First-principles data

According to DFT (PBE), GaN3Sc2 (I4/mmm, no. 139) (keeping the Sc2AlN3 lattice) has an arithmetic mean of the Voigt and Reuss shear moduli of 148.7 GPa, a Young's modulus E in the Hill approximation of 365.8 GPa, an elastic stiffness c11 of 429.1 GPa, an elastic stiffness c12 of 84.69 GPa and an elastic stiffness c13 of 149.0 GPa.
At the rSCAN level, ordered AlP0.75As0.25 (I-42m, no. 121) shows a hole conductivity effective mass (directional harmonic mean) of 0.337 m₀, an arithmetic mean of the Voigt and Reuss shear moduli of 50.26 GPa, a Young's modulus E in the Hill approximation of 126.5 GPa, an elastic stiffness c11 of 133.0 GPa and an elastic stiffness c12 of 64.36 GPa.
At the r2SCAN meta-GGA level, LiMg2 (P63/mmc) (+1% uniaxial strain along [0001]) (remark: doubtful) shows a D(E) averaged from about 0.2 eV below to about 0.2 eV above EF of 0.364 states/eV per atom.
According to revPBE+D3(BJ), Rb2Te (P63/mmc) (at 6 GPa) has an effective mass of electrons of 0.27 m₀.
According to PET-OMat-S (machine-learned potential), IrO4W (Cmmm, no. 65) (-0.8% axial strain in the [010] direction) (remark: doubtful: it relaxed to a cell whose proportions differ from the given one's by over 8%) has a volume of 11.5 A^3/atom.
According to r2SCAN meta-GGA, ordered Ru2Ge0.5Si0.5 (P-6m2, no. 187) has a net magnetization of 0.39 μB/atom.
According to LAK, ordered Mg0.5Zn0.5SnO3 (R3, no. 146) (+3.6% (0001) biaxial strain) has a computed Eg^dir of 2.595 eV.
According to DFT (PBEsol), TlInS2-III (P63/mmc) (+2% biaxial strain in the (11-20) plane, other dimensions held) has a strain energy of 6.010 meV/atom and a mean in-plane normal stress in the tension-positive convention of 2.263 GPa.
According to DFT (PBE), AlLaSi (I41md, no. 109) (+1% (001) biaxial strain) (remark: without LO-TO splitting) has a highest-frequency Γ mode without LO–TO splitting of 416 cm-1. When unstrained AlLaSi (body-centered tetragonal, LaPtGe-type, I41md) is measured, the highest zone-centre phonon is 422 cm⁻¹ (single crystal, 300 K, polarized Raman spectroscopy).
At the HSE06@PBE level, Al2As3Ga (P3m1, no. 156) (+1% (0001) biaxial strain) shows a computed electronic band gap of 1.66 eV.
According to EAM (force field), CuTi (R-3m, no. 166) (remark: doubtful: it relaxed to a cell whose proportions differ from the given one's by over 8%) has a volume of 15.0 A^3/atom. In experiments on CuTi (P4/mmm), the volume is 14.08 Å³/atom (diffraction).
At the GFN1-xTB (tight binding) level, 21R-SiC (R3m) (+4.5% shear strain between [0001] and [1-100]) shows a hole conductivity effective mass (directional harmonic mean) of 0.901 m₀. In experiments on SiC (6H, P63mc), the hole mass is 1 m_e (p-type, Hall measurements).
According to DFT (PBE), AlNiY (P-62m, no. 189) has a D(E) averaged from about 0.2 eV below to about 0.2 eV above EF of 0.756 states/eV per atom.
According to PET-OMAD-S (machine-learned potential), ordered Ga0.5Al0.5 (R-3m, no. 166) has a volume of 16.7 A^3/atom.
At the DFT (PBE) level, In2O7Si2 (C2/m, no. 12) (-3% (100) biaxial strain) shows a computed electronic band gap of 3.25 eV.
At the PBE+D3 level, Ca2CdGe (Fmmm, no. 69) shows a formation energy from the elements of -0.50 eV per atom.
At the DFT (PBE) level, ordered InGa0.5Al0.5Se3 (P-6m2, no. 187) (remark: doubtful) shows an elastic stiffness c44 of 27.20 GPa, a Voigt-Reuss-Hill Poisson ratio ν_VRH of 0.350, a longitudinal wave velocity of the polycrystalline aggregate of 3.964 km s⁻¹, a polycrystalline transverse sound velocity of 1.903 km s⁻¹ and a Debye temperature from elastic constants of 216.6 K.
According to DFT (PBEsol), Cs2I2Ni3P2 (Fmm2, no. 42) (-0.5% (100) biaxial strain) has a volume of 28.3 A^3/atom.
At the DFT (PBEsol) level, In2PAs (P-4m2) (+1.5% uniaxial strain along [001]) (remark: without LO-TO splitting) shows a highest-frequency Γ mode without LO–TO splitting of 291 cm-1.
At the DFT (PBEsol) level, Ga2NAs (P3m1) (+2.4% biaxial strain in the (0001) plane, other dimensions held) shows a computed electronic band gap of 0.00 eV.
At the LAK level, VWCN (R3m) shows a D(E) averaged from about 0.2 eV below to about 0.2 eV above EF of 0.414 states/eV per atom and an avg. Fermi velocity vF of 4.731 10⁵ m/s.
According to GFN1-xTB (tight binding), In4P3As (P-4m2) has a volume of 26.9 A^3/atom.
According to DFT-LDA, AgIn (P-6m2, no. 187) (+1% axial strain in the [11-20] direction) has a volume of 19.4 A^3/atom.
According to DFT (PBE), O9Te2V2 (Fdd2, no. 43) (-1% (001) biaxial strain) has a maximum first-shell bond length around vanadium of 2.084 Å and a (001) out-of-plane strain of 0.509 %.
At the DFT (PBE) level, PbSi3C (C2/m) shows a volume of 19.0 A^3/atom.
According to r2SCAN meta-GGA, Al2InN6Sc3 (P-1, no. 2) (ordered P-1 structure with 36% unlike-atom pairs) has a density of 5.002 g/cm3, an average nearest-neighbor distance of 2.096 Å, a lattice parameter a of 5.390 Å, a lattice parameter b of 6.910 Å and a c of 7.618 Å.
According to SevenNet-l3i5+D3(BJ) (machine-learned potential), Ta3VN4O4 (Cm) (+1.5% uniaxial strain along [010]) has a strain energy of 2.295 meV/atom and a σ_uniaxial (tensile > 0) of 3.724 GPa.
At the DFT (PBE) level, MgCr2Te4 (Fd-3m) (at 5 GPa) shows a Voigt-Reuss-Hill Poisson ratio ν_VRH of 0.391, a longitudinal wave velocity of the polycrystalline aggregate of 3.988 km s⁻¹, a polycrystalline transverse sound velocity of 1.688 km s⁻¹ and a Debye temperature from elastic constants of 192.1 K.
At the DFT-LDA level, NiSnI6 (R3) shows a frequency of the lowest Γ-point optical mode (negative values denote imaginary frequencies) of 51.50 cm-1.
According to DFT (PBE), Ga3NiSr (Cmcm, no. 63) has a lattice parameter a of 6.311 Å, a lattice parameter b of 10.28 Å and a c of 6.029 Å.
According to DFT (PBE), Al2MoTi (Pmmm, no. 47) (under 3 GPa pressure) has a computed electronic band gap of 0.00 eV.
At the MACE-MPA-0 (machine-learned potential) level, Al2NbNi (I-4m2, no. 119) (+1.5% (001) biaxial strain) shows a strain energy of 4.884 meV/atom and a mean in-plane normal stress in the tension-positive convention of 3.377 GPa.